Simulation summary

Compound & Symmetry & System & experiment & Method & Remark & Result \\
\hline
Mg$_{4}$In$_{5}$Ga & - & (001)-oriented film, roughly 14 angstroms thick, using the ordered phase's crystallographic axes, outermost indium atoms replaced by lead & - & GGA-PBEsol & - & work function 3.82 eV \\
Zr$_{3}$TiSeTe$_{7}$ & P3m1, No. 156 & - & - & HSE12 & - & electronic density of states near the Fermi level (within about 0.4 eV) 0.196 states/eV per atom \\
Cs2UO4 & I4/mmm & Nb substituting for U, 1 in 5 & - & r²SCAN & - & ΔE$_{sub}$ 4.93 eV \\
MgScNi$_{4}$ & F$\bar{4}$3m, No. 216 & - & - & r²SCAN & - & electronic density of states near the Fermi level (within about 0.4 eV) 0.783 states/eV per atom \\
Hf2Ta3 & - & (001) film, about 9 Å thick ({433} on the underlying cubic axes), with Zr for the outermost Hf & - & HSE & - & work function 3.26 eV \\
CrTi2ZrN4 & R3m & (11-20) surface, 6.1 Å film & - & SevenNet-0 (machine-learned potential) & - & surface energy 1.69 J/m2 \\
NbW & P4/nmm, No. 129 & (001) surface plane, 6.5 Å thick & - & HSE & doubtful: it includes the strain energy of another functional's geometry & surface energy 3.19 J/m2 \\
Nb$_{5}$Te$_{4}$ & I4/m, No. 87 & Ga$_\text{Nb}$ (12-fold site), 1 in every 25 substituted & - & vdW-DF2 & - & electronic density of states near the Fermi level (within about 0.4 eV) 0.475 states/eV per atom \\
Cs$_{6}$AlSb$_{3}$ & P2$_{1}$/m, No. 11 & - & volume = 44.02 Å³/atom (diffraction) & r²SCAN & - & V/N 45.4 Å³ per atom \\
Mg$_{8}$Bi & I4/mmm, No. 139 & (110) surface plane, 13.7 Å thick & - & MS-PBEl & - & work function 3.71 eV \\
Hf$_{2}$ZrNi & Pnma, No. 62 & - & - & r²SCAN & - & formation energy from the elements -0.24 eV/atom \\
Rh$_{4}$CoNi$_{4}$ & I4/mmm, No. 139 & - & - & TM & - & calculated electronic band gap 0.00 eV \\
Tl$_{2}$MnSnCl$_{6}$ & R$\bar{3}$, No. 148 & - & - & GGA-PBEsol & not the ground state & incompressibility 28 GPa \\
Ti$_{4}$NbCN$_{4}$ & R$\bar{3}$m, No. 166 & Vac$_\text{Ti}^{×}$ (next to 3 C and 3 N), 40-atom simulation cell & - & r2SCAN+SOC & - & electronic density of states near the Fermi level (within about 0.4 eV) 0.330 states/eV per atom \\
W$_{2}$As$_{3}$ & C2/m, No. 12 & - & - & r2SCAN+rVV10 & - & electronic density of states near the Fermi level (within about 0.4 eV) 0.343 states/eV per atom \\
Yb$_{4}$Rh$_{7}$Ge$_{6}$ & Im$\bar{3}$m, No. 229 & Vac$_\text{Rh}^{×}$ (4-fold site), 34-atom supercell, elemental reference states & - & SevenNet-0 (machine-learned potential) & - & defect formation enthalpy ΔH$_{f}$ 1.76 eV \\
Y$_{4}$InSeS$_{2}$ & I$\bar{4}$m2, No. 119 & - & - & r²SCAN & - & formation energy from the elements -1.78 eV/atom \\
BaMg$_{2}$AuAg & I4mm, No. 107 & (100) surface plane, 4.5 Å thick & - & r²SCAN & - & surface energy 0.71 J/m2 \\
Nb5W4Al & P4/mmm & neutral Al-on-W antisite (14-fold site), 40-atom cell, from the pure elements & - & optPBE-vdW & doubtful: it includes the strain energy of another functional's geometry & defect formation enthalpy ΔH$_{f}$ 0.13 eV \\
Zr$_{3}$NbCo$_{8}$ & R3m, No. 160 & - & - & HSE & - & formation energy from the elements 0.30 eV/atom \\
Ba$_{8}$SrPt$_{4}$ & P$\bar{1}$, No. 2 & Vac$_\text{Ba}^{×}$ (site 1 of 4), 26-atom supercell, elemental reference states & - & AM05 & doubtful: it includes the strain energy of another functional's geometry & defect formation enthalpy ΔH$_{f}$ 2.97 eV \\
Ca2PbSnO6 & P21/c & (010) surface, 11.6 Å film & - & AM05 & - & E$_{vac}$ − E$_{VBM}$ 5.97 eV \\
zinc & R$\bar{3}$m, No. 166 & Cd$_\text{Zn}$ (site 1 of 2), 16.7% Cd-doped & - & r²SCAN & - & cell parameter a 2.891 angstrom; c-axis lattice parameter 19.41 angstrom; average nearest-neighbor distance at the 12-coordinate dopant site 2.901 angstrom; lattice volume change on a per-atom basis 9.908 % \\
Sr$_{2}$PdTeO$_{6}$ & C2/m, No. 12 & - & - & MACE-MPA-0 (machine-learned potential) & - & incompressibility 96 GPa \\